formula  symmetry  case  theory  remark  volume [Å³ per atom]  lab value
BaLaFe₂O₅  P4/mmm  -  r2SCAN meta-GGA  doubtful  14  -
InGaP₂  Pmm2  -  GGA-PBEsol  -  18  -
B1 burnt lime  -  (110) in-plane biaxial strain of -3.6%  HSE06 hybrid DFT  -  13  unstrained CaO (Fm-3m): volume 13.92 Å³/atom (300 K, diffraction)
HfPd₂NiGe₂  P4̄m2  -  GGA-PBEsol  -  16  -
SrCo₄P₃  P4/mmm  -  r2SCAN meta-GGA  -  14  -
PbSn2Mg2Te5  I4mm  +2% uniaxial strain along [110]  DFT-LDA  -  30  -
C₄H₁₂Br₄FeAs  F4̄3m  under 2 GPa  r2SCAN+rVV10  -  13  -
carbon diselenide  P4₂/mnm  under 2 GPa  r2SCAN+rVV10  -  25  -
MgZn2O3  P-3m1  -0.8% biaxial strain in the (0001) plane  rigid-ion Morse (force field)  -  9  -
La₂Rh₄CoBi₃  P4̄m2  -  HSE06 hybrid DFT  -  22  -
ilmenite zinc tin trioxide  -  under 10 GPa  rigid-ion Morse (force field)  -  11  -
NbSBr2  C2  -  HSE06+D3  -  27  -
Ti₂Rh  I4/mmm  -  HSE06 hybrid DFT  -  15  -
Ba₂ZnAl  Imm2  (100) in-plane biaxial strain of -2.25%  optB88-vdW  -  32  -
Hf₂ZrCo  Cmc2₁  -2.4% uniaxial deformation along [100]  PET-MAD-S 1.6 (machine-learned potential)  -  19  -
HfPdPb  F4̄3m  -  r2SCAN meta-GGA  -  22  -
Pt₅AgSi  P4/mmm  -  r2SCAN+SOC  -  16  -
Pb3Cd3S2Se4  P-3m1  -  HSE06 hybrid DFT  -  25  -
MgZn₃STe₃  Amm2  +2% uniaxial deformation along [100]  HSE06 hybrid DFT  -  28  -
LiPd₂Sb  Fm3̄m  -  GGA-PBEsol  -  15  -
rhombohedral Cr2Se3  R-3  -3% biaxial strain in the (0001) plane  SevenNet-l3i5 (machine-learned potential)  -  20  unstrained Cr2Se3 (R-3): volume 19.49 Å³/atom (diffraction)
Pb₃SnHgTe₅  R3m  -  PET-OMat-S (machine-learned potential)  -  34  -
TiIr₂Al  Fm3̄m  -  HSE06 hybrid DFT  -  14  -
Ta₄Mo₃  I4/mmm  +1% uniaxial deformation along [100]  r2SCAN meta-GGA  -  17  -